{"compound": "Cu2HgSnS4", "space_group": "I-42m", "system": "-1% biaxial strain in the (001) plane", "method": "PET-OMat-S (machine-learned potential)", "volume [Å³ per atom]": 21.7}
{"compound": "LaPdGa2Si", "space_group": "I4mm", "method": "r2SCAN", "calculated band gap [eV]": 0.00}
{"compound": "strontium pyrotantalate", "space_group": "Cmc21", "system": "+0.75% axial strain in the [010] direction", "method": "SevenNet-l3i5 (machine-learned potential)", "volume [Å³ per atom]": 14.5, "experiment": "unstrained Sr2Ta2O7 (Cmc21): volume = 13.84 Å³/atom (diffraction)"}
{"compound": "Ir2RhCo4Ni", "space_group": "P4/mmm", "method": "MACE-MPA-0 (machine-learned potential)", "formation energy [eV per atom]": 0.05}
{"compound": "Cs4Pb2Cl4IBr3", "space_group": "Amm2", "method": "rSCAN", "remark": "doubtful", "extinction coefficient at 193 nm": 0.653}
{"compound": "ScAu2Zn", "space_group": "Fm-3m", "method": "PET-MAD-S 1.6 (machine-learned potential)", "formation energy [eV per atom]": -0.65}
{"compound": "titanium triselenide", "space_group": "Cmcm", "method": "r²SCAN+D3(BJ)", "lattice constant a [Å]": 5.309, "lattice constant b [Å]": 18.54, "lattice constant c [Å]": 3.549, "density [g/cm³]": 5.414, "mean distance to the nearest neighbour [Å]": 2.453}
{"compound": "Pt2AgNiSi4", "space_group": "Pm", "system": "+3% biaxial strain parallel to (001), zero out-of-plane strain", "method": "r2SCAN", "density of states within about 0.2 eV of the Fermi level [states/eV per atom]": 0.321, "energy relative to the unstrained cell [meV/atom]": 23.99, "mean in-plane stress, positive in tension [GPa]": 7.901}
{"compound": "Pb3CdTe4", "space_group": "P-43m", "system": "keeping the Pb3ZnTe4 lattice", "method": "r2SCAN", "mean distance to the nearest neighbour [Å]": 2.924, "mean distance from the Cd site to its 4 nearest neighbours [Å]": 2.820}
{"compound": "KLaCl4", "space_group": "P4/mmm", "method": "PBEsol", "shear modulus (Hill average) [GPa]": 14.53, "Young's modulus (Hill average) [GPa]": 37.64, "elastic constant C11 [GPa]": 62.28, "elastic constant C12 [GPa]": 33.03, "elastic constant C13 [GPa]": 14.40}
{"compound": "Fe2CrCSn", "space_group": "P4/mmm", "system": "biaxial ε∥ = +2%, (001) plane", "method": "PBEsol+DMFT", "largest lasting moment of a d shell in the paramagnet [μB]": 1.082, "largest instantaneous moment of a d shell [μB]": 2.140, "mass enhancement of the quasiparticles": 2.612}
{"compound": "C6Br4F8N2O6", "space_group": "P-1", "method": "vdW-DF3-opt2", "calculated band gap [eV]": 2.82}
{"compound": "LiNiGa6", "space_group": "P4/mmm", "method": "MACE-MPA-0 (machine-learned potential)", "remark": "without LO-TO splitting", "highest zone-center phonon frequency [cm⁻¹]": 240}
{"compound": "MnPtNiSn", "space_group": "F-43m", "system": "at 4 GPa", "method": "PBEsol", "net magnetic moment [μB per atom]": 1.01}
{"compound": "CrTe2F", "space_group": "R-3m", "method": "HSE06", "net magnetic moment [μB per atom]": 0.74}
{"compound": "La6Bi3PS2", "space_group": "C2/m", "method": "HSE06", "calculated band gap [eV]": 0.00}
{"compound": "La12In3Al", "space_group": "P4/mmm", "method": "PBEsol", "density of states within about 0.4 eV of the Fermi level [states/eV per atom]": 1.200, "shear modulus (Hill average) [GPa]": 22.03, "Young's modulus (Hill average) [GPa]": 56.56, "elastic constant C11 [GPa]": 64.43, "elastic constant C12 [GPa]": 33.33, "elastic constant C13 [GPa]": 33.21}
{"compound": "cesium tetrafluoromanganate(II)", "space_group": "Fmmm", "method": "LDA", "largest spin moment on one atom [μB]": 4.801}
{"compound": "Ca2Ir4InGe3", "space_group": "P-4m2", "system": "-2.4% axial strain in the [001] direction", "method": "r2SCAN", "volume [Å³ per atom]": 18.6}
{"compound": "RbKHgSb", "space_group": "P63mc", "method": "PET-OMAD-S (machine-learned potential)", "shear modulus (Hill average) [GPa]": 5.55, "Young's modulus (Hill average) [GPa]": 14.81, "energy relative to the P-6m2 structure [meV/atom]": -0.54, "Poisson's ratio (Hill average)": 0.334, "longitudinal speed of sound in a polycrystal [km/s]": 2.092, "transverse speed of sound in a polycrystal [km/s]": 1.044}
{"compound": "Cs2NiH5", "space_group": "P4/mmm", "method": "rMS-RPBEl", "calculated band gap [eV]": 0.00}
{"compound": "La2Rh4FeAs3", "space_group": "P-4m2", "method": "PBEsol", "elastic constant C13 [GPa]": 125.8, "elastic constant C33 [GPa]": 233.3, "elastic constant C44 [GPa]": 70.25, "largest spin moment on one atom [μB]": 2.706, "Poisson's ratio (Hill average)": 0.324, "longitudinal speed of sound in a polycrystal [km/s]": 5.092}
{"compound": "Pt4NiCu3", "space_group": "P4/mmm", "system": "+3% axial strain in the [100] direction", "method": "EAM (force field)", "energy relative to the unstrained cell [meV/atom]": 3.654, "uniaxial stress, positive in tension [GPa]": 3.263}
{"compound": "SeO2", "space_group": "P212121", "system": "at 3 GPa", "method": "v2-sregTM", "calculated smallest direct gap [eV]": 3.788}